Simulation summary

1. C2Cl2FNS [P212121], +1.2% biaxial strain in the (001) plane: r2SCAN+D3(BJ) V/N 20.0 Å³ per atom; vs measured: unstrained C2Cl2FNS (P212121): volume = 20.56 Å³/atom (193 K, diffraction)
2. rhombohedral Pb6CdSTe6 [R3m, no. 160], (0001) biaxial strain, ε = -1%: PET-MAD-S 1.6 (machine-learned potential) V/N 32.5 Å³ per atom
3. trigonal Mo3S3Se2Te [P3m1, no. 156]: HSE06+D3(BJ) (remark: doubtful: it includes the strain energy of another functional's geometry) ΔEf -0.78 eV per atom
4. tetragonal In2GaAl2P5 [I-4m2, no. 119]: r²SCAN (remark: doubtful) effective mass of electrons 0.33 m0
5. orthorhombic Pt3Au3NiSn [Amm2, no. 38], keeping the Pd3Pt3NiSn lattice: PBEsol N(E) within ~0.2 eV of EF 0.556 states/eV per atom, DOS spin polarization near EF -17.95 %, max. atomic spin moment ms 0.229 μ_B
6. tetragonal KMnF2Cl2 [P4/mmm, no. 123]: PBEsol N(E) within ~0.2 eV of EF 0.135 states/eV per atom, DOS spin polarization near EF 100 %, max. atomic spin moment ms 3.295 μ_B
7. rhombohedral CsCrTe2 [R3m, no. 160], at 0.5 GPa: LDA V/N 29.3 Å³ per atom
8. monoclinic C7H8N4S [P2_1, no. 4], (001) biaxial strain, ε = -3%: HSE06+D3 calculated direct gap Eg,dir 3.839 eV
9. tetragonal Al5N3Sb2 [I4/mmm, no. 139]: PBEsol V/N 15.0 Å³ per atom
10. rhombohedral Sc6C3N2 [R-3m, no. 166]: r²SCAN bulk modulus B 124 GPa
11. hexagonal CaAuAs [P-6m2, no. 187]: PBEsol N(E) within ~0.2 eV of EF 0.293 states/eV per atom, Fermi-surface average of vF 4.618 10⁵ m/s
12. tetragonal YScIn6 [P4/mmm, no. 123]: PET-MAD-S 1.6 (machine-learned potential) V/N 23.6 Å³ per atom
13. monoclinic AgZnBi [C2/m, no. 12], (010) biaxial strain, ε = +1.2%: r²SCAN V/N 23.1 Å³ per atom
14. tetragonal CrIr2Ni [I-4m2, no. 119]: SevenNet-l3i5 (machine-learned potential) Voigt–Reuss–Hill shear modulus 93.71 GPa, Hill Young's modulus EH 254.8 GPa, highest Γ-point phonon frequency of the simulation cell 250.3 cm-1, VRH Poisson's ratio 0.359
15. Sn3As2Se6 [P-31m]: MACE-MPA-0 (machine-learned potential) Voigt–Reuss–Hill shear modulus 11.92 GPa, Hill Young's modulus EH 32.62 GPa, C11 48.59 GPa, C12 39.21 GPa, C13 31.49 GPa, C33 73.82 GPa
16. Nb8Tl [I4/mmm]: PET-OMAD-S (machine-learned potential) Voigt–Reuss–Hill shear modulus 29.17 GPa, Hill Young's modulus EH 82.00 GPa, C11 167.1 GPa, C12 138.5 GPa, C13 122.4 GPa, C33 206.0 GPa